Computed values

Calculations on orthorhombic Cr3In in Immm, no. 71 with r2SCAN yield a volume of 16.0 Å³ per atom.
Calculations on trigonal At5CsCuGa in P3, no. 143 with r2SCAN+rVV10 yield a volume of 41.6 Å³ per atom.
With r2SCAN+rVV10, we obtain for triclinic O6SnSr2W in P-1, no. 2 a volume of 14.7 Å³ per atom.
With r2SCAN+rVV10, we obtain for tetragonal AlAsNiSe in P4/nmm, no. 129 a volume of 17.9 Å³ per atom.
Calculations on WIr in Pnma with r2SCAN yield a volume of 14.9 Å³ per atom. When WIr (Pmma) is measured, the volume is 14.78 Å³/atom (diffraction).
Calculations on Sb2B3N3Te2Br2 in P321 with r2SCAN+rVV10 yield a volume of 22.2 Å³ per atom.
With r2SCAN, we obtain for monoclinic AlNi3Sn in P21/c, no. 14 a volume of 13.2 Å³ per atom.
With r2SCAN+rVV10, we obtain for tetragonal FeLa2S4 in I-4m2, no. 119 a volume of 23.7 Å³ per atom.
Calculations on monoclinic GeHf6 in C2/m, no. 12 with r2SCAN yield a volume of 21.1 Å³ per atom.
Calculations on monoclinic BCu5O3Se in C2/m, no. 12 with r2SCAN+rVV10 yield a volume of 13.8 Å³ per atom.
With r2SCAN+rVV10, we obtain for tetragonal AsCsMn in P4/nmm, no. 129 a volume of 28.2 Å³ per atom.
With r2SCAN, we obtain for LaYMgO4 in Pnma a volume of 13.1 Å³ per atom.
Calculations on Ti16Os3Cu3Te2 in C2/m with HSE06+D3 yield a volume of 15.1 Å³ per atom.
With r2SCAN+rVV10, we obtain for Cu3PdSbSe5 in P21 a volume of 21.3 Å³ per atom.
Calculations on monoclinic F5GeISc in Cm, no. 8 with r2SCAN+rVV10 yield a volume of 21.8 Å³ per atom.
With B3LYP, we obtain for cubic AlLaO6SrTi in F-43m, no. 216 a volume of 11.6 Å³ per atom.
Calculations on trigonal AlMn3V2 in P-3m1, no. 164 (without spin polarization) with r2SCAN yield a volume of 11.7 Å³ per atom.
With r2SCAN, we obtain for orthorhombic LaMnNi2 in Cmcm, no. 63 a volume of 18.1 Å³ per atom.
With r2SCAN, we obtain for Lu2CoRu3 in R-3m a volume of 16.4 Å³ per atom.
With r2SCAN, we obtain for CrGa4Ge in C2 a volume of 18.0 Å³ per atom.
Calculations on monoclinic Al2B5 in C2/m, no. 12 with r2SCAN yield a volume of 8.8 Å³ per atom.
With r2SCAN, we obtain for orthorhombic CrIr2 in Cmcm, no. 63 a volume of 13.7 Å³ per atom.
With r2SCAN, we obtain for tetragonal NNi2 in P4/mmm, no. 123 a volume of 9.3 Å³ per atom.
With r2SCAN, we obtain for rhombohedral CaGe2Hf in R-3m, no. 166 a volume of 23.6 Å³ per atom.